First-principles data

We ran HSE06 on HfZnGeO (space group P4/nmm) and found that its magnetization M is 0.00 μ_B/atom. We ran PBE on K2Ga3 (space group I4/mmm) and found that its calculated Eg^dir is 0.24 eV. We ran G₀W₀@r2SCAN, before the exciton on Ba3SiO5 (tribarium silicate) (space group I4/mcm) and found that its calculated QP gap Eg (G₀W₀, no e–h interaction) is 5.73 eV. We ran the learned potential PET-MAD on TaOsGe (space group Pnma) and found that its E(lowest other structure found) − E(crystal) from an ML potential at its own optimized geometries is -41 meV atom⁻¹. We ran HSE06 on Cs2Li3GaO4 (space group Ibam) and found that its magnetization M is 0.00 μ_B/atom. When Th3Os3Ir4B2 (space group R3m) is calculated with r²SCAN, the magnetization M is 0.13 μ_B/atom. We ran r²SCAN on LaCo2Pt3 (space group Pmma) and found that its mass per unit volume is 13.34 g/cm^3, its formation energy with respect to competing phases is 97 meV atom⁻¹, its cohesive energy is 5.66 eV per atom and its electronic density of states at the Fermi level N(EF) is 0.53 per eV per atom. We ran G₀W₀@HSE06 on Sr2OsH6 (space group Fm-3m) and found that its lowest direct HSE06+G0W0 bandgap is 4.53 eV and its minimum direct gap minus fundamental gap (G0W0 on HSE06) is 0.02 eV. When Zn(CN)2 (space group P42nm) is calculated with HSE06, the calculated band gap is 7.61 eV. We ran AFQMC on the volume (with the RPA's size correction and r2SCAN+rVV10's curve) on Cs2TiF6 (cesium hexafluorotitanate) (space group P-3m1) and found that its equilibrium volume V0 from auxiliary-field QMC is 17.86 A^3/atom and its B0 (AFQMC) is 33 GPa. Experiment gives it a volume of 18.59 Å³/atom (295 K, diffraction). We ran HSE06 on KPd2S3 (space group R-3m) and found that its magnetization M is 0.00 μ_B/atom. We ran HSE06 on RbLuO2 (space group R-3m) and found that its calculated Eg^dir is 5.25 eV. We ran r2SCAN+U on Cr2OsO6 (space group P42/mnm) and found that its V/N is 10.2 A^3/atom. When Li2Mn2OS2 (space group Cmce) is calculated with a study of an altermagnet's splitting in HSE06 (with r2SCAN's k-mesh correction), the mean altermagnetic spin-splitting energy calculated with the HSE06 hybrid functional is 0.228 eV. We ran HSE06 on CuFeBr4 (space group P-42c) and found that its E_f is -0.76 eV per atom. When LiGdO2 (space group Cmc2_1) is calculated with r²SCAN, the E_f is -3.02 eV per atom.